{"compound": "AgZnGaTe3", "space_group": "C2221", "method": "DD-RSH-CAM with spin-orbit coupling", "calculated lowest direct band-to-band transition energy minus band gap in DD-RSH-CAM [eV]": 0.00}
{"compound": "Cs4LuSc3O8", "space_group": "P212121", "method": "Boltzmann equation in r2SCAN", "r2SCAN BTE mode-averaged phonon linewidth normalized by frequency at 300 K [%]": 17.1}
{"compound": "BiF5", "space_group": "I4/m", "method": "HSE06, of the electrons alone, at long wavelengths", "n_max − n_min": 0.024, "refr. index": 1.428}
{"compound": "Sr2AgAuGe2", "space_group": "P-6m2", "method": "GGA-PBE", "magnetic moment per atom [μB per atom]": 0.09}
{"compound": "Bi3SBr3", "space_group": "C2/m", "method": "r2SCAN+rVV10", "largest principal effective mass of holes [m_e]": 5.68, "splitting between the top two valence bands at the VBM [eV]": 0.03, "minimum energy separation to the next conduction band for states near the CBM [eV]": 0.62, "minimum splitting between the top two valence bands near the VBM [eV]": 0.00}
{"compound": "BaIrAs", "space_group": "P213", "method": "r2SCAN meta-GGA", "electrical resistivity of a square nanowire 8 nm wide at 300 K (r2SCAN) [uOhm cm]": 92.2}
{"compound": "CaAl2O4", "space_group": "P63", "method": "r2SCAN meta-GGA", "volume [Å³ per atom]": 12.8, "experimental value": "CaAl2O4 (P21/c): volume 12.73 Å³/atom (diffraction)"}
{"compound": "CaAlSiH", "space_group": "P3m1", "method": "r2SCAN meta-GGA", "crystal density [g/cm³]": 2.29, "energy relative to the most stable decomposition products [meV per atom]": 5, "cohesive energy per atom [eV per atom]": 3.64}
{"compound": "AuGa2", "space_group": "Fm-3m", "method": "isotropic Eliashberg theory in r2SCAN", "isotropic Eliashberg T_c (r2SCAN) [K]": 1.1, "experimental value": "superconducting temperature 1.81 K (fluorite, polycrystal, transition midpoint, nominal composition, probably slightly Ga-rich, minor second phase, ac magnetic susceptibility)"}
{"compound": "Tl2CdThSe4", "space_group": "P2/m", "method": "HSE06 hybrid DFT", "calculated smallest direct gap [eV]": 1.70}
{"compound": "Na3Li5Si2O8", "space_group": "I41", "method": "r2SCAN meta-GGA", "remark": "without LO-TO splitting", "highest Γ-point phonon frequency [cm-1]": 988}
{"compound": "TaOI3", "space_group": "C2/m", "method": "r2SCAN+rVV10", "crystal density [g/cm³]": 6.18, "energy relative to the most stable decomposition products [meV per atom]": 7, "cohesive energy per atom [eV per atom]": 4.37}
{"compound": "Rb3LuF6", "space_group": "C2/c", "method": "r2SCAN meta-GGA", "ε_inf": 2.07, "frequency of the lowest Γ-point optical mode [cm-1]": -12, "highest zone-centre vibrational frequency including the LO shift [cm-1]": 484}
{"compound": "KPb3SbTe5", "space_group": "R3m", "method": "HSE06 hybrid DFT", "calculated smallest direct gap [eV]": 0.72}
{"compound": "Au4Sn5", "space_group": "R3m", "method": "r2SCAN+rVV10", "magnetic moment per atom [μB per atom]": 0.00}
{"compound": "La3Cd5In", "space_group": "P-62m", "method": "GGA-PBEsol", "volume [Å³ per atom]": 25.7}